Calculated properties

1. GeSi7 (space group R3m), +3% uniaxial strain along [0001]: GGA-PBEsol electron effective mass 0.28 m₀
2. NaCl-type BrNa: WC volume 26.3 Å^3/atom; vs expt.: volume = 26.64 Å³/atom (diffraction)
3. ZrS2 (zirconium sulfide), nanosheet: GGA-PBE EA 5.26 eV
4. ZnSe (zinc selenide) (space group P63/mmc): LAK volume 19.8 Å^3/atom; vs expt.: ZnSe (F-43m): volume = 22.76 Å³/atom (diffraction)
5. BaSrPt2As2 (barium strontium platinum arsenide) (space group P-3m1): GGA-PBEsol ΔHf -0.98 eV per atom
6. VPtTe4 (vanadium platinum telluride) (space group P2/m): r²SCAN magnetic moment 0.29 Bohr magnetons per atom
7. ScCu2InO4 (scandium copper indium oxide) (space group C2/m), -3% biaxial strain in the (010) plane: SevenNet-l3i5 (machine-learned potential) volume 13.3 Å^3/atom
8. intermetallic AgIn (space group P3m1), -0.8% uniaxial strain along [0001]: GGA-PBEsol calculated bandgap energy 0.00 eV
9. intermetallic Fe2Co (space group R32), -0.75% biaxial strain in the (0001) plane: GGA-PBEsol a-axis length 4.167 Å, c-axis lattice parameter 11.61 Å, density 9.743 g/cm^3, average nearest-neighbor distance 2.381 Å, shortest bond length from Fe to its first coordination sphere 2.380 Å, longest Fe–neighbour distance in the first coordination sphere 2.408 Å
10. NiPS3 (space group C2/m): r²SCAN (remark: doubtful: it includes the strain energy of another functional's geometry) ΔHf -0.43 eV per atom
11. WRe3O12 (tungsten rhenium oxide) (space group Pmm2), +1.6% uniaxial strain along [100]: r²SCAN calculated bandgap energy 0.00 eV
12. VMnB4 (vanadium manganese boride) (space group Pmmm), -1.2% biaxial strain in the (100) plane: GGA-PBE longest Mn–neighbour distance in the first coordination sphere 2.277 Å, lattice strain perpendicular to the (100) planes 0.466 %
13. Si3As4 (space group P-43m): LDA bulk elastic modulus 68 GPa
14. intermetallic FePt2Ni (space group Pmmm), +2.4% uniaxial strain along [001]: MACE-MPA-0 (machine-learned potential) E_strain 5.337 meV per atom, uniaxial stress (+ tensile, − compressive) 4.895 GPa
15. Na2TaBiO6 (space group P4/mmm), +2% uniaxial strain along [100], other dimensions held: GGA-PBE (remark: doubtful) density of states within about 0.2 eV of the Fermi energy 0.173 states/eV per atom
16. ZrTi3O8 (zirconium titanium oxide) (space group Cm), +1% biaxial strain in the (010) plane: GGA-PBEsol longest Ti–neighbour distance in the first coordination sphere 2.089 Å, lattice strain perpendicular to the (010) planes -0.846 %